Computed values

PET-OMAD-S (machine-learned potential) run on C2Hf2NZr (I4mm) (remark: without LO-TO splitting) finished: top optical phonon = 615 cm-1
r2SCAN run on RuTaVW (F-43m) (remark: without LO-TO splitting) finished: top optical phonon = 283 cm-1
PBEsol run on AgCuAl3 (P3m1) (remark: without LO-TO splitting) finished: top optical phonon = 336 cm-1
PET-OMAD-S (machine-learned potential) run on Cu3SbTe4 (P-43m) (remark: without LO-TO splitting) finished: top optical phonon = 166 cm-1
PBEsol run on vacancy-ordered double perovskite Cl6Cs2Pb (Fm-3m) (remark: without LO-TO splitting) finished: top optical phonon = 262 cm-1
PBEsol run on CdZnSe2 (R3m) (remark: without LO-TO splitting) finished: top optical phonon = 211 cm-1
r2SCAN run on cubic H2La, -0.5% isotropic strain within the (001) plane (remark: without LO-TO splitting) finished: top optical phonon = 967 cm-1
PET-OMAD-S (machine-learned potential) run on chalcopyrite AgGaTe2 (remark: without LO-TO splitting) finished: top optical phonon = 199 cm-1
optB88-vdW run on hexagonal PtSn, P = 2 GPa (remark: without LO-TO splitting) finished: top optical phonon = 175 cm-1
MEAM (force field) run on Cu3Au-type Cu3Pt, uniaxial strain ∥ [001]: +1.2% (remark: without LO-TO splitting) finished: top optical phonon = 201 cm-1
PBEsol run on α-Sc (remark: without LO-TO splitting) finished: top optical phonon = 235 cm-1; vs lab value: highest zone-centre phonon 230.5 cm⁻¹ (inelastic neutron scattering)
PET-OMAD-S (machine-learned potential) run on zinc-blende ZnS (F-43m), at 5 GPa (remark: without LO-TO splitting) finished: top optical phonon = 308 cm-1; vs lab value: ZnS (F-43m) at ambient pressure: highest zone-centre phonon 276.9 cm⁻¹ (inelastic neutron scattering at room temperature)
PBEsol run on Ba2BrN (R-3m) (remark: without LO-TO splitting) finished: top optical phonon = 349 cm-1
PBEsol run on ILi (Fm-3m), uniaxial strain ∥ [001]: -2% (remark: without LO-TO splitting) finished: top optical phonon = 205 cm-1; vs lab value: ILi (Fm-3m): highest zone-centre phonon 144 cm⁻¹ (film, far-infrared transmission)
PBEsol run on FeAs2 (Pnnm), at 20 GPa (remark: without LO-TO splitting) finished: top optical phonon = 407 cm-1
PET-OMAD-S (machine-learned potential) run on K2S (Fm-3m) (remark: without LO-TO splitting) finished: top optical phonon = 163 cm-1
MACE-MPA-0 (machine-learned potential) run on AlCoCuNb (P4mm) (remark: without LO-TO splitting) finished: top optical phonon = 298 cm-1
LDA run on BGaP2 (P-4m2) (remark: without LO-TO splitting) finished: top optical phonon = 684 cm-1
SevenNet-0 (machine-learned potential) run on HfN4V3 (P4/mmm) (remark: without LO-TO splitting) finished: top optical phonon = 611 cm-1
PET-OMAD-S (machine-learned potential) run on Ga2Y (P6/mmm), +2.4% isotropic strain within the (0001) plane (remark: without LO-TO splitting) finished: top optical phonon = 249 cm-1
r2SCAN run on NTaW (P3m1) (remark: without LO-TO splitting) finished: top optical phonon = 526 cm-1
PET-OMAD-S (machine-learned potential) run on GaN3ScY (P3m1) (remark: without LO-TO splitting) finished: top optical phonon = 627 cm-1
PBE run on GeN2Zn (R-3m), -3.6% isotropic strain within the (0001) plane (remark: without LO-TO splitting) finished: top optical phonon = 644 cm-1; vs lab value: unstrained GeN2Zn (Pna21): highest zone-centre phonon 785.9 cm⁻¹ (single crystal, polarized micro-Raman)
PET-OMAD-S (machine-learned potential) run on RhGa3 (Pm-3m) (remark: without LO-TO splitting) finished: top optical phonon = 196 cm-1
PET-MAD-S 1.6 (machine-learned potential) run on B2 AgMg (Pm-3m), P = 15 GPa (remark: without LO-TO splitting) finished: top optical phonon = 279 cm-1
r2SCAN run on TiVC2 (P4/mmm) (remark: without LO-TO splitting) finished: top optical phonon = 683 cm-1
SevenNet-0 (machine-learned potential) run on TiPt2 (Cmmm) (remark: without LO-TO splitting) finished: top optical phonon = 229 cm-1
PBEsol run on ordered Sc0.5Al0.5N (P4/nmm) (remark: without LO-TO splitting) finished: top optical phonon = 771 cm-1
LDA run on GaN2Y (I-42d) (remark: without LO-TO splitting) finished: top optical phonon = 676 cm-1
PBEsol run on HfSiC2 (P3m1), +2% uniaxial strain along [1-100] (remark: without LO-TO splitting) finished: top optical phonon = 777 cm-1
PBEsol run on ordered Ga0.25Al0.75As (P-4m2) (remark: without LO-TO splitting) finished: top optical phonon = 385 cm-1
PET-MAD-S 1.6 (machine-learned potential) run on L1₁-ordered CuPt (remark: without LO-TO splitting) finished: top optical phonon = 244 cm-1